Within vdW-DF-cx, Mn2P2S3Se3 (R3) (+1% biaxial strain in the (0001) plane) is found to have a max. atomic spin moment ms of 4.238 Bohr magnetons. As measured, unstrained MnPS1.5Se1.5 (alloy, layered rhombohedral, MnPSe3 type, R-3) has an ordered moment of 4.37 μB (for Mn, 15 K, neutron magnetic PDF). Al3Sb2P (Cmc21) was studied in GGA-PBEsol, where its calculated bandgap energy equals 1.2 eV.